Calculated properties

PET-MAD-S 1.6 (machine-learned potential) run on YTiRuAg (space group No. 99) finished: volume = 18.8 Å³/atom
HSE12s run on Y2ZrN3 (space group No. 164), external pressure of 8 GPa finished: volume = 12.9 Å³/atom
r²SCAN run on Sr2CdC3N6 (space group No. 12) finished: volume = 15.8 Å³/atom
PET-MAD-S 1.6 (machine-learned potential) run on Tl2ZrF6 (space group No. 164), external pressure of 7.5 GPa finished: volume = 14.8 Å³/atom
GGA-PBEsol run on LaYMo2N6 (space group No. 6) finished: volume = 15.8 Å³/atom
rev-vdW-DF2 run on Cd5SSeTe3 (space group R3m) finished: volume = 32.7 Å³/atom
DFT-LDA run on P (phosphorus) (space group No. 166) finished: volume = 21.9 Å³/atom; vs experiment: P (Cmce): volume 19.03 Å³/atom (293 K, diffraction)
HSE run on V5Si (space group No. 65) finished: volume = 12.8 Å³/atom
r²SCAN run on Cu2InGaS4 (space group No. 82), +0.75% axial strain in the [110] direction finished: volume = 19.9 Å³/atom
HSE run on GaSbAs2 (space group No. 166) finished: volume = 21.4 Å³/atom
r²SCAN run on hexagonal close-packed iridium, +2.4% equibiaxial strain in (11-20) finished: volume = 14.7 Å³/atom; vs experiment: unstrained Ir (Fm-3m): volume 14.15 Å³/atom (diffraction)
r²SCAN run on B2 ruthenium aluminide (space group No. 221) finished: volume = 13.3 Å³/atom; vs experiment: volume 13.39 Å³/atom (diffraction)
r²SCAN run on Ba2Sr2SbBr5 (space group No. 71) (remark: doubtful: two programs disagree under PBEsol) finished: volume = 39.0 Å³/atom
HISS run on MnIn (space group No. 191) finished: volume = 23.4 Å³/atom
PET-OMat-S (machine-learned potential) run on VCuAs (space group No. 129) finished: volume = 14.5 Å³/atom
HISS run on NbAs (niobium arsenide) (space group No. 129) finished: volume = 17.0 Å³/atom; vs experiment: NbAs (I41md): volume 17.39 Å³/atom (diffraction)